DFT results

Q: What does HSE06 give for Al2Ga3In2P7 (#160) (on the lattice of In2Ga3Al2As7)?
A: The calculated smallest direct gap is 1.312 eV.

Q: What does evGW0@r2SCAN give for ilmenite cadmium metastannate (+1.5% uniaxial strain along [11-20])?
A: The calculated smallest direct gap is 2.704 eV.
Experiment gives unstrained CdSnO3 (ilmenite, R-3) a band gap of 3.07 eV.

Task: estimate the HISS result for Al4HgAs4S (#160) (on the lattice of HgGa4As4S).
Answer: calculated smallest direct gap 2.486 eV

Task: estimate the M11 result for Al2CS (#115) (at 4.5 GPa).
Answer: calculated smallest direct gap 7.207 eV

Task: estimate the r2SCAN result for chalcostibite copper antimony disulfide (+3% uniaxial strain along [100], other dimensions held).
Answer: calculated smallest direct gap 0.942 eV
As measured, unstrained CuSbS2 (Pnma) has a smallest direct gap of 1.45 eV (powder, diffuse reflectance).

Q: What does HSE06 give for La2MgSiO6 (#12)?
A: The calculated smallest direct gap is 5.289 eV.

Task: estimate the HISS result for CdZn2Se3 (Imm2) (at 1 GPa).
Answer: calculated smallest direct gap 2.446 eV

Task: estimate the HSE06 result for RhZrLiSi (#216).
Answer: calculated smallest direct gap 2.643 eV

Q: What does HSE06 give for Sc4Ba3O9 (#146) (on the lattice of Ba3Lu4O9)?
A: The calculated smallest direct gap is 4.888 eV.

Q: What does r2SCAN0 give for Al3NPAs (#156)?
A: The calculated smallest direct gap is 1.158 eV.

Task: estimate the LDA+U result for alpha-bismuth ferrite.
Answer: calculated smallest direct gap 2.132 eV

Q: What does PBEsol0 give for YScO3 (#148) (on the lattice of ScInO3)?
A: The calculated smallest direct gap is 7.176 eV.

Q: What does PBEsol give for rock-salt sodium fluoride (+1.5% biaxial strain in the (111) plane)?
A: The calculated smallest direct gap is 6.098 eV.
Experimentally, unstrained NaF (Fm-3m) has a band gap of 11.5 eV.

Task: estimate the HSE06 result for Zn3Cd3S2Te4 (#156) (+1.12% shear strain between [1-100] and [0001]).
Answer: calculated smallest direct gap 0.911 eV, energy relative to the unstrained cell 0.179 meV/atom and shear stress 0.178 GPa

Q: What does TASK give for BeCd3S4 (P-43m)?
A: The calculated smallest direct gap is 3.198 eV.

Q: What does DD-r2SCANH give for MgCd3Se4 (P-43m)?
A: The calculated smallest direct gap is 2.516 eV.

Q: What does PBEsol0 give for HfLa2SrO6 (#148)?
A: The calculated smallest direct gap is 6.386 eV.

Q: What does HSE06 give for Cs2LiGaF6 (Fm-3m)?
A: The calculated smallest direct gap is 8.462 eV.

Task: estimate the r2SCAN+D4 result for ordered BaSe0.25Te0.75 (#47).
Answer: calculated smallest direct gap 1.997 eV

Q: What does HSE06+D3 give for TiSHI (R3m)?
A: The calculated smallest direct gap is 2.090 eV.

Task: estimate the HSE06 result for KNa2LaI6 (R3).
Answer: calculated smallest direct gap 4.631 eV

Task: estimate the HSE06 result for Sn2Ge3S2Se3 (R3m) (-1.5% uniaxial strain along [0001]).
Answer: calculated smallest direct gap 0.486 eV

Task: estimate the HSE06 result for InAl2GaAs2Sb2 (Pm) (+0.75% biaxial strain in the (010) plane).
Answer: calculated smallest direct gap 0.677 eV, energy relative to the unstrained cell 1.203 meV/atom and mean in-plane stress, positive in tension 0.938 GPa

Q: What does MS-B86bl give for chalcopyrite BeSiP2?
A: The calculated smallest direct gap is 1.522 eV.